Computed values

Crystal  Space group  System  Method  Remark  Result  experiment
Ba2BiSbZn  Cmc2_1  -  HSE06 hybrid DFT  -  calculated band gap 0.52 eV  -
CoC4N2H4Cl2  -  neutral C vacancy in a sheet, 26-atom cell  HSE06 hybrid DFT  doubtful  ionization energy 6.30 eV  -
Al2CoTa  P4/mmm  (110) slab, film thickness 10.0 Å  HSE06 hybrid DFT  doubtful  work function 4.40 eV  -
Ba2MnS3  Pnma  point defect Al_Mn, x_Al = 12.5%  r2SCAN meta-GGA  not the ground state  lattice constant a 8.874 Å; lattice constant b 4.308 Å; lattice constant c 17.16 Å; mean distance from the doped site to its 4 nearest neighbours 2.300 Å; change in volume per atom -0.432 %  -
Ga3Mg  Pm-3m  (111) slab, film thickness 9.5 Å  r2SCAN+SOC  doubtful: the k-mesh, or the interpolation on it, may be too coarse  density of states within about 0.2 eV of the Fermi level 0.366 states/eV per atom  -
CaLa4N4  I4/m  (001) slab, film thickness 5.3 Å  r2SCAN+SOC  doubtful: it includes the strain energy of another functional's geometry  surface energy 0.39 J/m²  -
BaPt2Sc2  I4/mmm  point defect Mg_Sc, 1-in-10 replacement  r2SCAN meta-GGA  -  density of states within about 0.4 eV of the Fermi level 0.731 states/eV per atom  -
skippenite (Bi2Se2Te)  R-3m  O substituting for Se, 1 in 14  HSE06+D3(BJ)  -  calculated widest gap near the Fermi level 1.297 eV; calculated gap between filled and empty levels 1.297 eV  undoped Bi2Se2Te (alloy, R-3m): band gap = 0.25 eV (ARPES at 10-80 K)
CdMgS2  P3m1  -  r2SCAN meta-GGA  -  lattice constant a 4.094 Å; lattice constant c 19.87 Å  -
HfS2Se2Ti  P3m1  point defect Te_S (site 2 of 4), 1-in-12 replacement  r2SCAN+D3(BJ)  -  lattice constant a 3.605 Å; lattice constant c 24.09 Å; mean distance from the doped site to its 3 nearest neighbours 2.849 Å; change in volume per atom 1.886 %  -
Au4GaGe3La2  P-4m2  -  r2SCAN meta-GGA  -  density of states within about 0.4 eV of the Fermi level 0.346 states/eV per atom  -
Ba2O5W  Pnma  -  r2SCAN meta-GGA  -  calculated widest gap near the Fermi level 3.249 eV; calculated gap between filled and empty levels 3.249 eV  band gap = 3.9 eV (powder, UV-vis diffuse reflectance)